Calculated properties

According to PBE, HfV2MoN4 [P2/m] (-1.6% biaxial strain in the (001) plane) has a volume of 10 Å³ per atom.

At the MACE-MPA-0+D3(BJ) (machine-learned potential) level, ZnCdTe2 [P-4m2] shows a volume of 32 Å³ per atom.

At the r²SCAN level, wurtzite GaN [P63mc] (+3.6% biaxial strain in the (0001) plane) shows a volume of 12 Å³ per atom. Experimentally, unstrained GaN (P63mc) has a volume of 11.52 Å³/atom (diffraction).

According to SevenNet-l3i5 (machine-learned potential), 4H-SiC has a volume of 10 Å³ per atom. In experiments on SiC (51-layer polytype, R3m), the volume is 10.34 Å³/atom (diffraction).

According to PET-MAD-S 1.6 (machine-learned potential), 18R-ZnS (uniaxial [0001] strain of -0.5%) has a volume of 20 Å³ per atom. In experiments on unstrained ZnS (8-layer polytype, P63mc), the volume is 19.71 Å³/atom (diffraction).

According to PBEsol, KLuSn2O6 [P4/mmm] has a volume of 13 Å³ per atom.

At the PBEsol level, cubic Li2PtGa [F-43m] (-1.5% biaxial strain parallel to (110)) shows a volume of 13 Å³ per atom. Experimentally, unstrained Li2PtGa (F-43m) has a volume of 13.97 Å³/atom (diffraction).

At the rev-vdW-DF2 level, tetragonal YSc2N3 [I4/mmm] (+1.6% biaxial strain parallel to (001)) shows a volume of 13 Å³ per atom.